Simulation summary

Formula	Symmetry	Case	Functional	Remark	Result	lab value
YbNi4Cd	F-43m	-2% isotropic strain within the (111) plane	GGA-PBEsol	without LO-TO splitting	top zone-centre optical mode 337 cm^-1	-
Ba4SrTe5	R-3m	+3.6% strain applied along the [0001] axis	HSE	-	calculated direct gap Eg,dir 2.742 eV; strain energy 5.935 meV/atom; uniaxial tensile stress (negative in compression) 1.290 GPa	-
SrPb4Se5	Immm	-	GAM	-	hole effective mass (harmonic mean over directions) 0.273 mₑ	-
LiCu3TiTe4	P-43m	-	WC	-	volume 24.2 Å^3/atom	-
TiNb5	C2/m	-	PBEsol+DMFT	-	maximum PM-phase persistent d-shell moment 0.217 Bohr magnetons; largest unscreened (instantaneous) d-shell local moment 1.754 Bohr magnetons; mass enhancement factor 1.143	-
BaCd2O3	P-3m1	on the lattice of SrCd2O3	SCAN	-	calculated band gap Eg 1.52 eV	-
Ge2Sn	I-4m2	-	r²SCAN	-	wavenumber of the lowest-lying optical phonon at the Brillouin zone centre (negative if imaginary) 55.61 cm^-1; direction-averaged lattice contribution to the thermal conductivity at 300 K 25.73 W/mK; lattice contribution to the thermal conductivity normal to the c axis at 300 K 27.29 W/mK; c-axis phonon thermal conductivity κph at T = 300 K 22.62 W/mK; average lattice thermal conductivity of the isotopically pure crystal at 300 K 28.10 W/mK	-
zinc-blende GaAs	F-43m	+1.5% shear strain between [110] and [001]	GFN1-xTB (tight binding)	without LO-TO splitting	top zone-centre optical mode 216 cm^-1	unstrained GaAs (F-43m): highest zone-centre phonon = 269.1 cm⁻¹ (polycrystal, 295 K, micro-Raman)